{"formula": "In2GaAs3", "sg": "I-4m2", "case": "(100) surface, 8.4 Å film", "xc": "DFT-PBEsol", "IP [eV]": 4.87}
{"formula": "NdB6", "sg": "Pm-3m", "case": "(110) surface, 8.7 Å film", "xc": "SevenNet-l3i5 (machine-learned potential)", "surface energy σ [J/m^2]": 2.24}
{"formula": "tetragonal tungsten silicide(001) surface", "case": "film 7.8 angstroms in thickness", "xc": "WC", "E_vac − E_F [eV]": 4.54, "measured": "WSi2 (I4/mmm): work function 4.7 eV (300 K)"}
{"formula": "ordered PbSe₀.₅Te₀.₅(11-20) surface", "sg": "#166", "case": "film 4.5 angstroms in thickness", "xc": "DFT-PBE", "IP [eV]": 4.80}
{"formula": "2H-gallium monophosphide(11-20) surface", "case": "film 9.7 angstroms in thickness", "xc": "revPBE", "surface energy σ [J/m^2]": 0.55, "measured": "GaP (F-43m): surface energy 2.6 J/m² (single crystal, (100) face, indentation bend fracture)"}
{"formula": "ordered Ge₁.₅Si₁.₅C", "sg": "#160", "case": "antimony incorporated on the silicon sublattice (Sb_Si) (next to 3 C and 1 Si), on 1 of 12 sublattice sites", "xc": "DFT-PBE", "substitutional energy [eV]": 0.98}
{"formula": "K₂Na₂OICl", "sg": "#107", "xc": "DFT-r2SCAN", "volume [A^3/atom]": 28.5}
{"formula": "In2O3", "sg": "Pbcn", "xc": "SevenNet-0 (machine-learned potential)", "formation enthalpy [eV/atom]": -1.58, "measured": "In2O3 (Ia-3): formation enthalpy -930.9 kJ/mol (298 K)"}
{"formula": "hcp aluminium(10-10) surface", "sg": "#194", "case": "film 7.4 angstroms in thickness", "xc": "DFT-PBEsol", "calculated bandgap [eV]": 0.00, "measured": "bulk Al (Fm-3m): band gap 0 eV (a metal, no gap)"}
{"formula": "VAsBr", "sg": "#156", "case": "atomically thin sheet, layer count 2", "xc": "PBE+D3(BJ)", "magnetization M [Bohr magnetons per atom]": 0.19}
{"formula": "chalcopyrite AISe", "sg": "#122", "case": "neutral indium-on-silver antisite (In_Ag), 32-atom cell, μ_i = μ_i(pure element)", "xc": "DFT-PBEsol", "formation energy E_f [eV]": 0.71}
{"formula": "CuRu₃", "sg": "#221", "xc": "BLYP", "remark": "doubtful: it includes the strain energy of another functional's geometry", "formation enthalpy [eV/atom]": 0.41}
{"formula": "Ca2AuAgSb4", "sg": "P-4m2", "case": "neutral Ca-on-Sb antisite (site 1 of 3), 32-atom cell", "xc": "DFT-r2SCAN", "density of states N(E) averaged over approximately E_F ± 0.4 eV [states/eV per atom]": 0.452}
{"formula": "scheelite-type yttrium vanadate(001) surface", "case": "film 11.3 angstroms in thickness", "xc": "revPBE", "IP [eV]": 7.01}
{"formula": "RbSrCO3F", "sg": "P-6m2", "case": "(11-20) surface, 5.3 Å film", "xc": "DFT-r2SCAN", "EA [eV]": 1.18}
{"formula": "MgAg₂(001) surface", "sg": "#63", "case": "film 7.1 angstroms in thickness", "xc": "DFT-PBEsol", "mean distance to the closest neighbouring atom [angstrom]": 2.826, "film thickness (nucleus to nucleus) [angstrom]": 5.092, "shortest nearest-neighbor distance [angstrom]": 2.814}
{"formula": "molybdenum (Mo)", "case": "film, in (001) orientation,, ca. 8 Å thick, outermost molybdenum exchanged for gold", "xc": "DFT-PBE", "E_vac − E_F [eV]": 5.03}
{"formula": "antiperovskite rubidium auride oxide", "sg": "#221", "xc": "DFT-PBE", "volume [A^3/atom]": 36.3, "measured": "volume 33.29 Å³/atom (diffraction)"}
{"formula": "In₂AlP₂As(11-20) surface", "sg": "#156", "case": "film 10.4 angstroms in thickness", "xc": "HSE06@PBE", "calculated bandgap [eV]": 1.72}
{"formula": "InAlO₃", "sg": "#8", "xc": "vdW-DF-C09", "volume [A^3/atom]": 11.1}
{"formula": "Ge", "sg": "Ia-3", "case": "(110) surface, 9.8 Å film, hydrogen-capped", "xc": "DFT-PBEsol", "surface energy referenced to the bulk and molecular H₂ [J/m^2]": 0.427}
{"formula": "boron monoarsenide (BAs)", "sg": "#119", "case": "neutral missing boron atom (v_B), 32-atom supercell at -0.8% (001) epitaxial strain", "xc": "mBJ", "remark": "doubtful: the moment doesn't fit the electron count, so bands are partly filled on this k-mesh", "total magnetization of the cell [μB]": 1.889, "largest local magnetic moment (spin contribution) [μB]": 0.196}
{"formula": "Sc₃In₃GaN₇", "sg": "#8", "case": "neutral missing indium atom (v_In) (site 1 of 3), periodic cell with 42 atoms", "xc": "DFT-HSE06", "remark": "doubtful: the moment doesn't fit the electron count, so bands are partly filled on this k-mesh", "calculated largest E_g near the Fermi energy [eV]": 1.324, "calculated energy of the lowest unoccupied state relative to the highest occupied state [eV]": 0.000, "total magnetization of the cell [μB]": 2, "largest local magnetic moment (spin contribution) [μB]": 0.295}
{"formula": "pyrite-type platinum diphosphide(001) surface", "case": "film 5.7 angstroms in thickness", "xc": "DFT-HSE06", "calculated direct gap E_g,dir [eV]": 1.033}
{"formula": "WMo3N4", "sg": "P-6m2", "xc": "PET-OMat-S (machine-learned potential)", "remark": "without LO-TO splitting", "maximum zone-center phonon frequency (no LO-TO splitting) [1/cm]": 611}
{"formula": "BiSb₃SeS₂Te₃", "sg": "#8", "xc": "DFT (LDA)", "volume [A^3/atom]": 27.8}
{"formula": "MnCo₃", "sg": "#221", "xc": "DFT-PBEsol", "Poisson's ratio (Hill)": 0.155, "aggregate compressional wave velocity V_P [km s⁻¹]": 6.592, "shear sound speed (polycrystalline) [km s⁻¹]": 4.211, "θ_D from elastic constants [K]": 636.0}
{"formula": "ordered Si₀.₅Sn₀.₅(0001) surface", "sg": "#187", "case": "14.1 Å film with H-terminated surfaces", "xc": "DFT-PBEsol", "IP [eV]": 4.40}
{"formula": "CuPt-ordered Ga2PAs", "sg": "R3m", "case": "(11-20) surface, 7.8 Å film", "xc": "DFT-PBEsol", "mean distance to the closest neighbouring atom [angstrom]": 2.359, "film thickness (nucleus to nucleus) [angstrom]": 6.581, "shortest nearest-neighbor distance [angstrom]": 2.324}
{"formula": "CaMg₂WO₆", "sg": "#14", "xc": "DFT-PBEsol", "volume [A^3/atom]": 11.5}
{"formula": "NaAlTe₂", "sg": "#38", "case": "arsenic incorporated on the tellurium sublattice (As_Te) (4-fold site), on 1 of 18 sublattice sites", "xc": "PBE+D3(BJ)", "lattice parameter a [angstrom]": 3.851, "lattice parameter b [angstrom]": 3.781, "unit-cell parameter c [angstrom]": 14.92, "average nearest-neighbor distance at the 4-coordinate dopant site [angstrom]": 2.592, "relative change in volume per atom [%]": -1.587}
{"formula": "CoPd₃", "sg": "#221", "xc": "AM05", "magnetization M [Bohr magnetons per atom]": 0.79, "measured": "CoPd3 (phase not stated): saturation moment per atom 0.84 μB"}